DFT results

rhombohedral NaLi2Zn3P3 in R3m, No. 160, treated as non-magnetic by r2SCAN+rVV10 → volumetric mass density 3.81 g cm⁻³, atomisation energy per atom 2.74 eV atom⁻¹
cubic Ba2MgTeO6 in Fm-3m, No. 225 by G₀W₀@r2SCAN (with r2SCAN's spin-orbit coupling added) → calculated G0W0+SOC direct band gap 4.73 eV, calculated G0W0+SOC direct–fundamental gap difference 0.00 eV
CrNbF6 in I4/m by r2SCAN+U → calculated bandgap 0.92 eV
vacancy-ordered double perovskite Rb2TeBr6 in Fm-3m by PBE → average volume per atom 38.0 Å³/atom
monoclinic gadolinium sesquichloride in C2/m, No. 12 by r2SCAN → maximum local magnetic moment 7.19 μB, saturation magnetisation μ_0M_s 0.00 T, energy advantage of parallel spin alignment over the best alternative arrangement -65 meV per magnetic atom [lab value: Gd2Cl3 (phase not stated): ordered moment = 5.5 μB (single crystal, for Gd, Gd1 site (octahedra bases), not saturated at 14.5 K, neutron diffraction)]
La2UN3 in Immm by r2SCAN → ΔH_f -1.57 eV atom⁻¹
tetragonal Cs2SnSiI6 in I4/m, No. 87 by r2SCAN+rVV10 → volumetric mass density 4.59 g cm⁻³, decomposition energy (negative if stable) 86 meV/atom, atomisation energy per atom 2.75 eV atom⁻¹
barite-type europium(II) sulfate by the free ion's multiplets → effective paramagnetic moment μ_eff of the isolated f-electron ion at 300 K 7.9 μB
rhombohedral silver aluminium sulfide in R-3m, No. 166 by r2SCAN+rVV10 → average volume per atom 17.2 Å³/atom [lab value: AgAlS2 (P3m1): volume = 18.14 Å³/atom (diffraction)]
monoclinic KMn2O4 in P21/m, No. 11 by r2SCAN → average volume per atom 13.4 Å³/atom
monoclinic CuMnGaSe3 in Cm, No. 8 by r2SCAN → magnetization M 0.00 Bohr magnetons per atom
trigonal beryllium carbonate in P3121, No. 152 by DD-RSH-CAM → calculated smallest vertical gap relative to the band gap E_g, both from DD-RSH-CAM 0.20 eV
RaCd2I4F2 in R-3m by HSE06 → calculated bandgap 3.41 eV
rhombohedral KAl(CO3)2 in R-3, No. 148 by r2SCAN+rVV10 → G-modulus 41 GPa, elastic modulus 104 GPa
CaAuAs in P63/mmc by r2SCAN+rVV10 → magnetization M 0.00 Bohr magnetons per atom
tetragonal HfCo2Si2(103) surface in I4/mmm, No. 139, treated as non-magnetic by r2SCAN → surface energy 2.15 J m⁻²
hexagonal HfCo6 in P-6m2, No. 187 by r2SCAN → ΔH_f -0.08 eV atom⁻¹
tetragonal NaCo2Ge2 in I4/mmm, No. 139 by r2SCAN → ΔH_f -0.06 eV atom⁻¹
monoclinic NaVP2S6 in P2/c, No. 13 by r2SCAN → volumetric mass density 2.26 g cm⁻³, decomposition energy (negative if stable) 39 meV/atom, atomisation energy per atom 3.75 eV atom⁻¹
K2C3O4F6 in Cm by PBE0 → average volume per atom 16.3 Å³/atom
orthorhombic Th2Pd2Sn in Immm, No. 71 by r2SCAN → ΔH_f -0.80 eV atom⁻¹
CsCdAs in P63/mmc by HSEsol → magnetization M 0.00 Bohr magnetons per atom
tetragonal TlLaAg2Te4 in P4mm, No. 99, treated as non-magnetic by r2SCAN+rVV10 → G-modulus 14.4 GPa, elastic modulus 38.5 GPa
tetragonal Na10Mn13P12 in P-4m2, No. 115 by r2SCAN → average volume per atom 18.6 Å³/atom